Ag<sub>3</sub>Ba<sub>4</sub>Ge<sub>20</sub> (space group Pm-3n) / B3LYP / lattice parameter along the a axis: 11.112 angstrom; vs experimental value: a = 10.84 Å (diffraction)
orthorhombic CaCl2 (space group Pnnm) / r2SCAN-L / lattice parameter along the a axis: 6.187 angstrom / lattice constant b: 6.465 angstrom / unit-cell edge length c: 4.128 angstrom; vs experimental value: a = 6.261, b = 6.429, c = 4.167 Å (298 K, X-ray powder diffraction, on the paper's own axes)
cubic perovskite potassium manganese fluoride / HSE06 / lattice parameter along the a axis: 4.209 angstrom; vs experimental value: a = 4.189 Å (cubic perovskite, 298 K)
cadmium stannate (space group Pbam) / LAK / lattice parameter along the a axis: 5.643 angstrom / lattice constant b: 10.091 angstrom / unit-cell edge length c: 3.237 angstrom; vs experimental value: a = 5.546, b = 9.888, c = 3.193 Å (diffraction, on the paper's own axes)
zinc-blende CdS (space group F-43m) / revPBE+D3 / lattice parameter along the a axis: 5.835 angstrom; vs experimental value: a = 5.818 Å (β (cubic))
Ba<sub>2</sub>CuO<sub>6</sub>Te (space group C2/m) / rev-vdW-DF2 / lattice parameter along the a axis: 10.338 angstrom / lattice constant b: 5.722 angstrom / unit-cell edge length c: 10.206 angstrom / β angle: 107.36 deg
AlB2-type manganese diboride / r²SCAN / lattice parameter along the a axis: 3.005 angstrom / unit-cell edge length c: 3.021 angstrom; vs experimental value: a = 3.006, c = 3.037 Å (powder X-ray diffraction)
rock-salt LiCl (space group Fm-3m) / PBE+D3 / lattice parameter along the a axis: 5.036 angstrom; vs experimental value: a = 5.14 Å (cubic, 298 K, asymmetric X-ray film method)
α-strontium metatantalate / r2SCAN+rVV10 / lattice parameter along the a axis: 11.001 angstrom / lattice constant b: 7.615 angstrom / unit-cell edge length c: 5.603 angstrom; vs experimental value: a = 11.013, b = 7.632, c = 5.621 Å (diffraction, on the paper's own axes)
zinc-blende beryllium selenide (space group F-43m) / HSE06+D3 / lattice parameter along the a axis: 5.079 angstrom; vs experimental value: a = 5.139 Å (sphalerite, 298 K)
manganese aluminate spinel / LDA / lattice parameter along the a axis: 8.093 angstrom; vs experimental value: a = 8.258 Å (galaxite, spinel, 298 K, X-ray diffraction)
brucite (magnesium hydroxide) / optB86b-vdW / lattice parameter along the a axis: 3.163 angstrom / unit-cell edge length c: 4.667 angstrom; vs experimental value: a = 3.147, c = 4.769 Å (brucite, 299 K, X-ray diffraction)
rock-salt ytterbium monoselenide (space group Fm-3m) / r2SCAN+D3 / lattice parameter along the a axis: 5.779 angstrom; vs experimental value: a = 5.93 Å
orthorhombic lithium thioindate / PBE0 / lattice parameter along the a axis: 6.928 angstrom / lattice constant b: 8.091 angstrom / unit-cell edge length c: 6.520 angstrom; vs experimental value: a = 6.887, b = 8.05, c = 6.474 Å (diffraction, on the paper's own axes)
monoclinic nickel diphosphide (space group C2/c) / BEEF-vdW / lattice parameter along the a axis: 6.556 angstrom / lattice constant b: 5.628 angstrom / unit-cell edge length c: 5.650 angstrom / β angle: 119.51 deg; vs experimental value: a = 6.374, b = 5.616, c = 5.629 Å (single crystal, 100 K, single-crystal X-ray diffraction, on the paper's own axes)
C14 Laves phase Fe<sub>2</sub>Nb (space group P6<sub>3</sub>/mmc) / HSEsol / lattice parameter along the a axis: 4.904 angstrom / unit-cell edge length c: 7.987 angstrom; vs experimental value: a = 4.82, c = 7.87 Å (MgZn2 type, inclusions in sintered Nd-Fe-B magnet)
NbPt3 (space group P21/m) / B3LYP / lattice parameter along the a axis: 4.957 angstrom / lattice constant b: 5.633 angstrom / unit-cell edge length c: 9.466 angstrom / β angle: 100.70 deg; vs experimental value: b = 5.537 Å (on the paper's own axes)
PbRh (space group P6/mmm) / HSE06 / lattice parameter along the a axis: 5.679 angstrom / unit-cell edge length c: 4.440 angstrom; vs experimental value: a = 5.678, c = 4.428 Å (diffraction)
B2 IrSc (space group Pm-3m) / B3LYP / lattice parameter along the a axis: 3.241 angstrom; vs experimental value: a = 3.205 Å (CsCl type)
thallium arsenic selenide (space group R3m) / OFR2 / lattice parameter along the a axis: 9.876 angstrom / unit-cell edge length c: 7.083 angstrom; vs experimental value: a = 9.8, c = 7.08 Å
In<sub>2</sub>Na<sub>2</sub>S<sub>6</sub>Si (space group Cc) / BLYP / lattice parameter along the a axis: 12.448 angstrom / lattice constant b: 8.093 angstrom / unit-cell edge length c: 12.743 angstrom / β angle: 108.29 deg
copper(I) fluoride (space group F-43m) / PBE / lattice parameter along the a axis: 4.880 angstrom
CuAlTe2 (space group I-42d) / PBE / lattice parameter along the a axis: 6.098 angstrom / unit-cell edge length c: 12.093 angstrom; vs experimental value: a = 5.976, c = 11.8 Å (chalcopyrite, 298 K)
CoP (space group Pnma) / B3LYP / lattice parameter along the a axis: 5.112 angstrom / lattice constant b: 3.288 angstrom / unit-cell edge length c: 5.595 angstrom; vs experimental value: a = 5.076, b = 3.281, c = 5.599 Å (diffraction, on the paper's own axes)
BaTi4O9 (space group Pmmn) / r2SCAN+rVV10 / lattice parameter along the a axis: 3.780 angstrom / lattice constant b: 14.521 angstrom / unit-cell edge length c: 6.299 angstrom; vs experimental value: a = 3.797, b = 14.532, c = 6.294 Å (X-ray powder diffraction, on the paper's own axes)
As<sub>2</sub>LaPd<sub>2</sub> (space group I4/mmm) / B3LYP / lattice parameter along the a axis: 4.464 angstrom / unit-cell edge length c: 10.335 angstrom
ZnSnSb2 (space group I-42d) / r2SCANh / lattice parameter along the a axis: 6.298 angstrom / unit-cell edge length c: 12.636 angstrom; vs experimental value: a = 6.273, c = 12.546 Å (chalcopyrite, 298 K)
uranium disilicide (space group I4<sub>1</sub>/amd) / BLYP / lattice parameter along the a axis: 3.998 angstrom / unit-cell edge length c: 14.457 angstrom; vs experimental value: a = 3.98 Å (X-ray diffraction)
Cu3Au-type Au<sub>3</sub>Pd / LAK / lattice parameter along the a axis: 4.190 angstrom
half-Heusler CoHfSb (space group F-43m) / RPBE / lattice parameter along the a axis: 6.115 angstrom; vs experimental value: a = 6.038 Å
AlCTa<sub>2</sub> MAX phase / optB88-vdW / lattice parameter along the a axis: 3.097 angstrom / unit-cell edge length c: 13.906 angstrom; vs experimental value: a = 3.07, c = 13.8 Å (MAX phase)
B3 aluminum phosphide / optB88-vdW / lattice parameter along the a axis: 5.501 angstrom; vs experimental value: a = 5.463 Å